Computed values

crystal & space group & system & theory & remark & highest phonon wavenumber at q = 0 (without LO–TO splitting) [cm^-1] & observed \\
\hline
CdHgZn2Se4 & P-42m & - & DFT-PBEsol & without LO-TO splitting & 203 & - \\
MgPd2Ga & Cmcm & - & PET-OMat-S (machine-learned potential) & without LO-TO splitting & 289 & - \\
tetragonal barium peroxide & #139 & -1.5% [110] uniaxial strain & DFT-PBEsol & without LO-TO splitting & 918 & unstrained BaO2 (I4/mmm): highest zone-centre phonon 843 cm⁻¹ (powder, Raman) \\
SnCo3Ge2 & P6/mmm & - & PET-OMat-S (machine-learned potential) & without LO-TO splitting & 301 & - \\
Ag$_3$HF$_2$ & #164 & - & DFT-PBEsol & without LO-TO splitting & 477 & - \\
barium metasilicate (BaSiO$_3$) & #221 & same cell size and shape as SrSiO$_3$ & DFT (LDA) & without LO-TO splitting & 633 & - \\
Ag$_2$ZnSiS$_4$ & #7 & -2% [001] uniaxial strain & DFT-PBEsol & without LO-TO splitting & 511 & - \\
HfZrAuAg & #99 & - & DFT-PBEsol & without LO-TO splitting & 196 & - \\
Ta$_2$VCN$_2$ & #6 & - & DFT-PBEsol & without LO-TO splitting & 747 & - \\
ZrW2O8 & P-3m1 & - & PET-OMat-S+D3(BJ) (machine-learned potential) & without LO-TO splitting & 1006 & ZrW2O8 (P213): highest zone-centre phonon 1030 cm⁻¹ (powder, 298 K, Raman) \\
Al$_3$NP$_2$ & #21 & - & DFT-PBEsol & without LO-TO splitting & 578 & - \\
Hf$_2$In$_2$N & #166 & same cell size and shape as Ti$_2$In$_2$N & DFT-r2SCAN & without LO-TO splitting & 614 & - \\
WMoS$_4$ & #187 & -1% [11-20] uniaxial strain & GFN1-xTB (tight binding) & doubtful: it relaxed to a cell whose proportions differ from the given one's by over 8%; without LO-TO splitting & 447 & - \\
Hf$_2$MnPd & #225 & - & HISS & without LO-TO splitting & 210 & - \\
Ca$_2$SnGeP$_4$ & #82 & - & DFT-r2SCAN & without LO-TO splitting & 381 & - \\
Be$_2$Zn$_3$CdSe$_2$Te$_4$ & #5 & +1% [100] uniaxial strain & DFT-r2SCAN & without LO-TO splitting & 455 & - \\